First-principles data

tetragonal LaAgAl3 [I4mm], Sn incorporated on the Al sublattice (SnAl) (5-fold site), 1 in 27 | PBE+D3(BJ) | average DOS within approximately ±0.4 eV of the Fermi level: 0.310 states/eV per atom
wurtzite aluminium nitride(10-10) surface [P63mc], 8.1 Å film | DFT (PBE) | surface energy: 2.09 J m⁻²
orthorhombic TiCrTa2O8 [Imm2] | DFT (PBEsol) | E_form: -2.73 eV atom⁻¹
rhombohedral TiHfCN [R3m], neutral Hf vacancy defect (VHf), 28-atom cell, from the pure elements | DFT (PBEsol) | E_form: 5.79 eV
K2TaNbO6 [P4/mmm], neutral O vacancy (next to 2 Nb), 40-atom cell | DFT (PBE) | average outward displacement of the defect's nearest neighbors: 0.210 Å | maximum host-atom displacement Δr_max: 0.210 Å
monoclinic TiTaSi4(110) surface [C2/m], 10.2 Å film | PET-MAD-S 1.6 (machine-learned potential) | surface energy: 2.14 J m⁻²
Mo3CrN4 [P-3m1], (10-10) surface, 7.3 Å film | DFT (PBEsol) (remark: doubtful) | work function: 4.78 eV
monoclinic Ta2Nb2P3N [C2] | DFT (PBEsol) | calculated Eg: 0.00 eV
cubic carbon(111) surface [Fd-3m], 16.5 Å film, hydrogen-capped | DFT (PBE) | calculated Eg: 2.64 eV [measured: bulk C (diamond, Fd-3m): band gap = 5.47 eV (300 K)]
monoclinic HfWO4(100) surface [P21], 9.8 Å film | rSCAN | ionization potential: 4.80 eV
hexagonal Pt2Sn3(0001) surface [P63/mmc], 19.5 Å film | DFT (PBEsol) | surface energy: 0.89 J m⁻²
Hf3Ti2NbN6 [Pm], neutral Hf vacancy (site 3 of 3), 24-atom cell | DFT (PBE) | average DOS within approximately ±0.4 eV of the Fermi level: 0.298 states/eV per atom
tetragonal Sr2H2ClBr [P4mm], S incorporated on the Cl sublattice (SCl), 1 in 4 | SevenNet-l3i5 (machine-learned potential) | substitution energy: 1.82 eV
rhombohedral diantimony triselenide, atomically thin sheet, 1 layer | PBE+D4 | ionization potential: 5.39 eV [measured: Sb2Se3 (orthorhombic, Pbnm setting, Pnma): ionisation energy = 5.13 eV ((100) face, XPS valence band edge and secondary electron cut-off)]
monoclinic TaTi2Se6 [C2/m] | optB86b-vdW | calculated Eg: 0.00 eV
cubic ordered ZnTe0.75Se0.25 [P-43m] | rev-vdW-DF2 | direction-averaged hole mass mh (harmonic mean): 0.158 mₑ
tetragonal GeSc2Te4(100) surface [I-4m2], 5.9 Å film | DFT (PBE) | E_vac − E_CBM: 4.16 eV
GeSiCSn [P3m1] | PBE+D3(BJ) | average DOS within approximately ±0.2 eV of the Fermi level: 0.053 states/eV per atom
trigonal ordered W0.5Mo0.5Se2 [P-3m1], neutral Se-on-W antisite defect (SeW), 36-atom cell | DFT-LDA | largest atomic spin magnetic moment: 0.004 μB
In5Al3P7As [Cm] | DFT (PBE) | calculated largest Eg near the Fermi energy: 1.430 eV | calculated HOMO-LUMO gap: 1.430 eV
ZrTi3S6O2 [Amm2] | r²SCAN+rVV10 (remark: doubtful: it includes the strain energy of another functional's geometry) | E_form: -1.90 eV atom⁻¹
tetragonal Y2AsPO8 [I-4m2] | DFT (PBEsol) | mean electronic dielectric constant ε∞: 3.485 | mean long-wavelength refractive index: 1.867 | Δn (ne − no): 0.121
PtPdGe2 [P21/m] | DFT-LDA (remark: doubtful: it includes the strain energy of another functional's geometry) | E_form: -0.53 eV atom⁻¹
GeAsSe, In substituting for Ge (site 2 of 2) in a sheet, 1 in 8 | DFT-LDA | work function: 5.66 eV
trigonal NbMoSSe3 [P3m1], I incorporated on the Se sublattice (ISe) (site 1 of 3), 1 in 12 | PBE+D2 | average DOS within approximately ±0.4 eV of the Fermi level: 0.352 states/eV per atom
cubic CoAu3 [Pm-3m] | PET-OMat-S (machine-learned potential) (remark: not the ground state) | volume: 16.5 Å3/atom
orthorhombic Sc2TaNbO8(001) surface [Immm], 6.8 Å film | revPBE (remark: doubtful: it includes the strain energy of another functional's geometry) | surface energy: 0.22 J m⁻²
rhombohedral BiSbSe3 [R3m], atomically thin sheet, 2 layers | hybrid DFT (HSE06) | calculated direct gap Eg,dir: 0.744 eV
pyrite-type copper diselenide(001) surface, 12.0 Å film | DFT-LDA | work function: 5.17 eV
Ga2O3 [R-3], (11-20) surface, 5.1 Å film | DFT (PBE) | average nearest-neighbour interatomic distance: 1.855 Å | film thickness (nucleus to nucleus): 4.417 Å | smallest interatomic separation: 1.804 Å
gamma''-NbNi3(100) surface [I4/mmm], 7.2 Å film | WC | average DOS within approximately ±0.2 eV of the Fermi level: 1.008 states/eV per atom
hexagonal ordered GaTe0.5Se0.5 [P-6m2], neutral Ga-on-Te antisite defect (GaTe), 32-atom cell, from the pure elements | PBE+D3(BJ) | E_form: 2.02 eV